In the lab, LaGeBO5 (P31) shows a volume of 12.23 Å³/atom (diffraction). We ran r²SCAN on lanthanum borogermanate (LaGeBO5) (P3_1, No. 144) and found that its mean atomic volume is 12 Å³ per atom.

We ran Meep, on r²SCAN with the gap of HSE06 on zirconium orthosilicate (ZrSiO4) (I4_1/amd, No. 141) and found that its wire grid polarizer contrast ratio at 193 nm is 0.5 dB and its optical transmission through the wire-grid polarizer (WGP) at 193 nm is 95 %.

We ran r²SCAN on Be12SiB6 (Pmm2, No. 25) and found that its minimum plasma energy over polarizations is 3.91 eV, its second-largest principal plasma energy ħω_p as a fraction of the largest is 0.97, its solar absorptance of a flat surface is 45 %, its visible light transmittance of a film 10 nm thick is 84 %, its plasmonic quality factor −ε_1/ε_2 at 633 nm is 1.16 and its optical reflectivity at a wavelength of 633 nm is 56 %.

When K2SiN2 (Ibam, No. 72) is calculated with r²SCAN, the bulk modulus B is 46 GPa.

When GaMoO3 (P6_3/mmc, No. 194) (temperature: 300, grain: 20) is calculated with Boltzmann equation in r²SCAN+U (remark: without scattering by spins), the directionally averaged κ_L at room temperature (BTE, r2SCAN+U) is 50.86 W/(m K), the r2SCAN+U BTE phonon thermal conductivity κ_ph in the direction of poorest heat conduction at room temperature is 44.22 W/(m K), the κ_lat anisotropy ratio (max/min) at room temperature from BTE calculations using r2SCAN with a Hubbard U correction is 1.23 and the κ_l,avg at room temperature and grain size d = 20 nm from r²SCAN+U is 10.1 W/(m K).

We ran r²SCAN, harmonic on SnOF2 (C2/c, No. 15) (element: Sn) and found that its RMS displacement of Sn along one axis at 298 K (r2SCAN) is 0.075 angstrom.

When Cs5GeSbAs2 (Pnma, No. 62) is calculated with HSE06, the enthalpy of formation is -0.4 eV atom⁻¹.

When CsBeBr3 (R3m, No. 160) is calculated with GW (G0W0@r²SCAN), the calculated band gap is 7.2 eV.

When the (110) surface plane of IrTe3 (Im-3, No. 204) is calculated with r²SCAN+rVV10, the WF is 4.4 eV.

In experiments on CuGaTe2 (I-42d), the band gap is 1.24 eV (300 K, p-type), the band gap is 1.23 eV (chalcopyrite) and the density is 5.95 g/cm³ (chalcopyrite, 298 K). When chalcopyrite copper gallium telluride (I-42d, No. 122) is calculated with HSE06+D3, the calculated direct band gap is 1.57 eV, the calculated E_g^SOC is 1.33 eV, the density is 6.15 g/cc and the energy above the convex hull of competing phases is -46 meV per atom.

We ran r²SCAN on Ti2H3Se (P-3m1, No. 164) (remark: the magnetic order is undecided) and found that its total magnetic moment per atom is 0.0 μ_B/atom.

When skutterudite Sn3Ir2S3 (R-3) is calculated with r²SCAN+rVV10, the shear modulus is 68 GPa and the elastic modulus is 171 GPa.

We ran r²SCAN+D4 on the (0001) surface plane of CdSb2Se2S2 (R-3m, No. 166) and found that its VBM depth below vacuum is 5.4 eV.

We ran r²SCAN on A15 Mo3Ge and found that its bulk modulus B is 253 GPa.

When zinc blende gallium(III) arsenide (F-43m, No. 216) is calculated with r²SCAN, the lattice thermal conductivity along the most conductive direction at room temperature (BTE, r2SCAN) is 44.31 W/(m K).

When stannite Cu2ZnSiTe4 (I-42m) (temperature: 300) is calculated with r²SCAN+rVV10, the lattice thermal conductivity along the most conductive direction at room temperature (BTE, r2SCAN) is 10.06 W/(m K), the average LTC at room temperature excluding isotope scattering, from r2SCAN Boltzmann transport calculations is 9.64 W/(m K), the four-phonon scattering fraction for heat-carrying modes at room temperature from the Boltzmann transport equation with r2SCAN is 16.5 %, the thermal-conductivity-weighted median phonon mean free path at room temperature from r2SCAN BTE calculations is 153.6 nm, the r2SCAN-BTE κ_l ∥ a at room temperature is 10.06 W/(m K) and the κ_ph(300 K) parallel to b from the Peierls–Boltzmann equation at the r²SCAN level is 10.06 W/(m K).

We ran AMSET without the carriers' screening of phonons (r²SCAN's bands fitted to HSE06's, with spin-orbit coupling) on ScInSe2 (R-3m) (temperature: 600, bands: hse06, carriers: holes, doping: 19) and found that its polar optical phonon (POP) fraction of intrinsic hole scattering at 600 K is 96 %, its Fröhlich scattering rate for holes in the pristine material at 600 K is 169.5 per ps and its AMSET-predicted Seebeck coefficient α at n_h = 10¹⁹ cm⁻³ and T = 600 K is 217 μV K⁻¹.

When Cd3ZnS4 (Pmn21) is calculated with r²SCAN+rVV10, the mean atomic volume is 23 Å³ per atom.

We ran HSE06+D3 on Na4HgP2 (R-3m) and found that its calculated direct band gap is 1.98 eV, its density is 3.45 g/cc and its energy above the convex hull of competing phases is 26 meV per atom.

When CdInPS (Pmn2_1, No. 31) is calculated with Boltzmann equation in r²SCAN, the Wigner coherence term as a fraction of the total lattice thermal conductivity at room temperature (r2SCAN, Boltzmann transport) is 0.37 %, the κ_L,max/κ_L,min at room temperature (r2SCAN, BTE) is 1.36, the κ_lat along the lowest-conductivity axis (T = 300 K, BTE, r²SCAN) is 12.86 W/(m K), the average frequency-normalised phonon linewidth at room temperature (Boltzmann transport, r2SCAN) is 0.57 % and the κ_l,avg at room temperature (r²SCAN) is 15.0 W/(m K).

When BiGa2O6 (P4_2/mnm, No. 136) is calculated with r²SCAN, the mean atomic volume is 11 Å³ per atom.

We ran DD-RSH-CAM with spin-orbit coupling on ZnGa2GeN4 (P-42m) and found that its calculated lowest direct band-to-band transition energy minus band gap in DD-RSH-CAM is 0.00 eV.

We ran r²SCAN on TaCo4Ga3 (P4/mmm, No. 123) and found that its enthalpy of formation is -0.3 eV atom⁻¹.

We ran r²SCAN on Rb4Au3Br (Cmcm, No. 63) and found that its total magnetic moment per atom is 0.0 μ_B/atom.